Computed values

* Ta2O5 (tantalum pentoxide) [Cmmm], Au replacing Ta, 1 in 8: HSE computed largest spacing between adjacent energy levels near the Fermi level 2.067 eV, computed occupied-unoccupied gap 2.067 eV [observed: undoped Ta2O5 (phase not stated): band gap = 3.85 eV (crystalline)]
* Bi2AuRb2Cs3 [R-3m]: r²SCAN computed band gap E_g 0.87 eV
* HfIrSn [F-43m], (110) surface, 8.9 Å film: GGA-PBEsol work function Φ 4.14 eV
* InGa2TeSe2 [Cm], sheet, 1 layer: r2SCAN+D3(BJ) energy of cleavage 0.26 J/m²
* HgTlCl3 [Pnma]: r²SCAN unit-cell parameter a 9.255 angstrom, b lattice parameter 4.382 angstrom, unit-cell parameter c 14.07 angstrom [observed: a = 9.16, b = 4.355, c = 14.04 Å (powder X-ray diffraction, on the paper's own axes)]
* Hf3SnS4Se4 [P3m1], Br substituting for S (site 2 of 4), 1 in 12: OFR2 (remark: doubtful: the moment doesn't fit the electron count, so bands are partly filled on this k-mesh) cell spin magnetic moment 0.535 μB, highest spin moment of any atom 0.098 μB
* Al2B4PAs5 [Cm], Si substituting for As (site 3 of 5), 1 in 15: rSCAN (remark: doubtful: it includes the strain energy of another functional's geometry) substitutional energy 0.56 eV
* Ta2Sr3O7 [I4/mmm], vanadium replacing Ta, 1 in 4: HSE substitutional energy -2.73 eV
* VTlCs2Se4(100) surface [I-42m], 12.7 Å film: HSE mean nearest-neighbour distance 2.700 angstrom, extent of the slab's atomic coordinates along the surface normal 11.08 angstrom, shortest interatomic distance 2.256 angstrom
* Sc2Ba2O5 [Pbam], Pb replacing Ba, 1 in 8: PET-OMat-S (machine-learned potential) substitutional energy 3.47 eV
* AlAg6(11-20) surface [R-3], 3.8 Å film: HSE (remark: doubtful) work function Φ 4.28 eV
* AlHf8(001) surface [I4/mmm], 4.3 Å film: GGA-PBEsol surface formation energy 1.71 J/m²
* VMg2I6 [P-1], Br replacing I (next to 3 Mg), 1 in 24: r2SCAN+D3(BJ) unit-cell parameter a 4.115 angstrom, b lattice parameter 8.346 angstrom, unit-cell parameter c 9.287 angstrom, average distance from the dopant site to its 3 nearest neighbors 2.717 angstrom, atomic volume change ΔΩ/Ω_0 -0.848 %
* Ag2AlGaSSe3 [P1]: BEEF-vdW strong-absorption onset (α = 10 μm⁻¹) 2.455 eV, reflectivity at 589 nm 26.02 %, refractive index n (λ = 589 nm) 3.065, imaginary part of the refractive index at 589 nm 0.220, refractive index n (λ = 193 nm) 2.104, imaginary part of the refractive index at 193 nm 1.959
* NbTa2HfC4 [Pmm2], neutral vacant Ta site (site 1 of 2), 32-atom cell: r²SCAN (remark: doubtful) N(E) within ~0.4 eV of E_F 0.243 states/eV per atom
* WGaInO6(100) surface [P-42_1m], 4.7 Å film: HSE computed band gap E_g 3.81 eV